Simulation summary

δ-MoN (P63mc), +2.25% uniaxial strain along [0001], other dimensions held
functional: PBE
DOS near EF (about ±0.4 eV): 0.433 states/eV per atom
uniaxial normal stress (compression negative): 15.36 GPa

AgMn₃N (P4̄m2, No. 115)
functional: LDA
DOS near EF (about ±0.4 eV): 0.764 states/eV per atom
maximum spin magnetic moment on a single atom: 3.185 Bohr magnetons
measured: AgMn3N (Pm-3m): ordered moment = 3.1 μB (powder, for Mn, 4.2 K, neutron diffraction)

Ir₂NiRuSi₈ (Cm, No. 8)
functional: PBE
DOS near EF (about ±0.4 eV): 0.359 states/eV per atom

Ga₃N₂P (P6₃mc, No. 186)
functional: SCAN
DOS near EF (about ±0.4 eV): 0.051 states/eV per atom

Hf₃Se₈Sn (P3̄m1, No. 164), +1.6% biaxial strain in the (0001) plane
functional: PBE+D3(BJ)
DOS near EF (about ±0.4 eV): 0.195 states/eV per atom
total energy per atom referenced to zero strain: 4.605 meV/atom
mean in-plane normal stress in the tension-positive convention: 1.776 GPa

O₄TiV (P4̄2₁m, No. 113)
functional: PBEsol
DOS near EF (about ±0.4 eV): 0.395 states/eV per atom
spin polarisation of the electronic states near the Fermi level: 81.15 %
maximum spin magnetic moment on a single atom: 0.925 Bohr magnetons

LiV2O4 (P21/m), -4.5% uniaxial strain along [001]
functional: PBE
DOS near EF (about ±0.4 eV): 0.515 states/eV per atom
spin polarisation of the electronic states near the Fermi level: 92.86 %
maximum spin magnetic moment on a single atom: 1.122 Bohr magnetons

O₈Ru₂VW (Cmmm, No. 65)
functional: optB88-vdW
DOS near EF (about ±0.4 eV): 0.601 states/eV per atom

TaWB4 (P-6m2), on the lattice of ZrWB4
functional: r2SCAN
DOS near EF (about ±0.4 eV): 0.250 states/eV per atom

La₂Mg₁₇ (P6₃/mmc, No. 194), -3% biaxial strain in the (11-20) plane
functional: PBE
DOS near EF (about ±0.4 eV): 0.452 states/eV per atom
total energy per atom referenced to zero strain: 12.64 meV/atom
mean in-plane normal stress in the tension-positive convention: -2.861 GPa

rubidium-intercalated graphite (C₈Rb)
functional: RPBE
remark: doubtful
DOS near EF (about ±0.4 eV): 0.188 states/eV per atom

CrMo₄N₈Zr₃ (P3m1, No. 156), +1.6% uniaxial strain along [0001]
functional: PBEsol
remark: doubtful
DOS near EF (about ±0.4 eV): 0.488 states/eV per atom
total energy per atom referenced to zero strain: 4.745 meV/atom
uniaxial normal stress (compression negative): 9.143 GPa

Mo₂N₃V (P3̄m1, No. 164)
functional: revPBE
DOS near EF (about ±0.4 eV): 0.469 states/eV per atom

CoFe₃Ni₅Pd₃ (Pmm2, No. 25)
functional: optB86b-vdW
DOS near EF (about ±0.4 eV): 0.891 states/eV per atom
spin polarisation of the electronic states near the Fermi level: -61.08 %
maximum spin magnetic moment on a single atom: 2.975 Bohr magnetons

SeSn₂Te (Pmc2₁, No. 26), on the lattice of Ge2TeSe
functional: rev-vdW-DF2
DOS near EF (about ±0.4 eV): 0.135 states/eV per atom

Ge4S3SeTe4 (P3m1)
functional: PBE
DOS near EF (about ±0.4 eV): 0.610 states/eV per atom